Simulation summary

InTiAs2 (P3m1) by GGA-PBE → atomic volume 27 Å³/atom
Nb2S3Se (P3m1) by GFN1-xTB (tight binding) → atomic volume 17 Å³/atom
anatase-type ZrO2 (I41/amd), +1% biaxial strain in the (001) plane by r²SCAN → atomic volume 14 Å³/atom [observed: unstrained ZrO2 (P21/c): volume 11.88 Å³/atom (diffraction)]
zinc-blende ZnS (F-43m) by LDA → atomic volume 19 Å³/atom [observed: volume 19.78 Å³/atom (diffraction)]